Within SevenNet-l3i5 (machine-learned potential), rhombohedral SrCu [R-3m] (ε_[0001] = -3%, uniaxial) is found to have an energy relative to the unstrained structure of 2.357 meV per atom and an axial stress under uniaxial loading (tensile positive) of -0.792 GPa.
Within DFT-LDA, tetragonal perovskite potassium niobate (ε_[001] = -4.5%, uniaxial) is found to have an atomic volume of 12.1 Å³/atom. In experiments on unstrained KNbO3 (P4mm), the volume is 12.98 Å³/atom (diffraction).
Within HSE, ZrMo2SiC4 [P3m1] is found to have a DOS within ~0.2 eV of E<sub>F</sub> of 0.244 states/eV per atom.
Within GGA-PBEsol, tetragonal CuGaCl<sub>4</sub> [I-4] (ε<sub>biax</sub> = +2% in the (001) plane) is found to have a lowest q = 0 optical phonon frequency ν<sub>opt</sub> (minus sign if imaginary) of 50.15 cm⁻¹, a direction-averaged optical dielectric constant of 3.326, a directionally averaged long-wavelength refractive index of 1.824 and a Δn (n<sub>e</sub> − n<sub>o</sub>) of 0.071.
Within GGA-PBEsol, tetragonal Ti<sub>4</sub>NiAl [I422] is found to have an atomic volume of 15.5 Å³/atom.
Within r²SCAN, Mg2Au4Se3S5 [P1] is found to have an atomic volume of 20.6 Å³/atom.
Ba2Sr2P2O [I4/mmm] was studied in r²SCAN, where its cell parameter a equals 4.876 Å, its lattice parameter c equals 16.79 Å, its calculated density equals 4.391 g/cc and its mean distance to the closest neighbouring atom equals 2.812 Å.
trigonal RbCu<sub>3</sub>Se<sub>2</sub> [P-3m1] was studied in GGA-PBEsol, where its hole conductivity effective mass (directional harmonic mean) equals 0.537 m₀, its G<sub>VRH</sub> equals 10.51 GPa, its Young's modulus E in the Hill approximation equals 26.54 GPa, its single-crystal elastic constant C11 equals 42.15 GPa and its single-crystal elastic constant C12 equals 12.77 GPa.
Ga2SnPbSe2 [Cm] (on the lattice of Ga2SnGeSe2) was studied in HSE, where its theoretical energy gap equals 0.00 eV.
Within GGA-PBEsol, rhombohedral europium oxyfluoride [R-3m] is found to have a cell parameter a of 3.869 Å, a lattice parameter c of 19.18 Å, a calculated density of 7.490 g/cc and a mean distance to the closest neighbouring atom of 2.342 Å. When EuOF (R-3m) is measured, a = 3.884, c = 19.34 Å (rhombohedral, hexagonal axes). When EuOF (phase not stated) is measured, the density is 7.37 g/cm³.
Within DFT-LDA, orthorhombic PbSi<sub>3</sub>CGe<sub>3</sub> [Pmm2] is found to have a DOS within ~0.2 eV of E<sub>F</sub> of 0.024 states/eV per atom.
orthorhombic ordered Ga<sub>0.5</sub>Al<sub>0.5</sub>BN<sub>2</sub> [Amm2] (ε<sub>biax</sub> = +0.8% in the (001) plane) was studied in r²SCAN (remark: without LO-TO splitting), where its highest phonon wavenumber at q = 0 (without LO–TO splitting) equals 942 cm⁻¹.